Computed values

| formula | symmetry | case | theory | remark | result | experiment |
|---|---|---|---|---|---|---|
| Co3NiSi8 | #221 | aluminum at the silicon position, 1 in 16 | PBE | - | lattice constant a 5.385 Å; mean distance from the doped site to its 4 nearest neighbours 2.381 Å; change in volume per atom 0.941 % | - |
| Hf2Mo2C3 | #160 | - | PBE | - | density of states within about 0.4 eV of the Fermi level 0.478 states/eV per atom | - |
| (0 1 0) CrNiTe2 surface | #44 | 5.7 Å film | PBEsol | - | work function 4.6 eV | - |
| nickel monosilicide | - | (001) slab, about 9 Å thick | r²SCAN | - | work function 4.8 eV | - |
| HfSeTe | - | nanosheet, under +2.4% of biaxial strain in its plane | PW91 | - | work function 5.0 eV | - |
| In3AlP3Sb | #38 | - | r²SCAN | - | volume 27 Å³/atom | - |
| Ti2Co3Al3 | R3m | - | EAM (force field) | - | shear modulus (Hill average) 36.71 GPa; Young's modulus (Hill average) 96.69 GPa; elastic constant C11 169.5 GPa; elastic constant C12 78.03 GPa; elastic constant C13 52.56 GPa; elastic constant C33 112.5 GPa | - |
| CoAu3Cu2Sn6 | #164 | - | r²SCAN | - | density of states within about 0.4 eV of the Fermi level 0.406 states/eV per atom | - |
| (1 1 1) tungsten surface | - | 22.8 Å film | rVV10 | - | theoretical band gap 0.0 eV | bulk W (Im-3m): band gap = 0 eV (a metal, no gap) |
| (0001) SnAl2 surface | #180 | 13.0 Å film | PBEsol | - | density of states within about 0.2 eV of the Fermi level 0.471 states/eV per atom | - |
| VMo2NbO8 | Pmmm | - | r²SCAN | doubtful | density of states within about 0.4 eV of the Fermi level 0.590 states/eV per atom | - |
| 2H-WSSe | P63mc | sheet, 4 layers | r²SCAN | doubtful | work function 3.3 eV | - |
| YCl | - | S substituting for Cl in a sheet, 5.56% S | PBEsol | - | height between the outermost atoms 6.324 Å; mean distance from the doped site to its 3 nearest neighbours 2.590 Å; change in area per atom 2.086 % | - |
| (0 1 0) sodium aluminate surface | #33 | 7.1 Å film | HSE06@PBE | - | ionization energy 7.0 eV | - |
| (1 1 0) Hf2TiC2O surface | #139 | 9.1 Å film | PBEsol | - | surface energy 1.5 J/m2 | - |
| MgZnO2 | P3m1 | F substituting for O (site 2 of 6), 5.56% F | PBEsol | - | theoretical widest gap near the Fermi level 1.061 eV; theoretical gap between filled and empty levels 0.000 eV | Mg0.5Zn0.5O (alloy): band gap = 4.5 eV (film) |
| HfTiCl8 | #3 | - | PBE+D3(BJ) | - | shear modulus (Hill average) 6.47 GPa; Young's modulus (Hill average) 16.38 GPa; highest zone-centre vibration of the computed cell 440.3 cm⁻¹; energy of mixing from HfCl4 and TiCl4 in the P2/c structure 1.118 meV/atom | - |
| H4MnO2Cl2 | C2/m | Al substituting for Mn, 1 in 4 | PBEsol | not the ground state | lattice constant a 7.795 Å; lattice constant b 8.244 Å; lattice constant c 3.514 Å; mean distance from the doped site to its 2 nearest neighbours 1.886 Å; change in volume per atom -4.245 % | - |
| CoNiGeSi | #25 | - | PBE | - | lowest optical phonon at the zone centre (negative if imaginary) 146.5 cm⁻¹ | - |
| (0 1 0) orthorhombic nickel germanide surface | - | 5.2 Å film | PBE+rVV10L | - | work function 4.5 eV | - |
| In5GaAl2Sb8 | Imm2 | - | LDA | - | density 5.485 g/cm³; mean distance to the nearest neighbour 2.696 Å; lattice constant a 8.943 Å; lattice constant b 8.944 Å; lattice constant c 12.65 Å; mean distance from Ga to its 4 nearest neighbours 2.656 Å | - |
| Ti3Ag | Pm-3m | - | PBEsol | - | energy of formation 0.1 eV/atom | - |
| WGeSi | #12 | - | r²SCAN | - | density of states within about 0.4 eV of the Fermi level 0.156 states/eV per atom | - |
| (1 0 0) Ga4AlAs5 surface | #82 | 18.2 Å film | PBE | - | electron affinity 3.6 eV | - |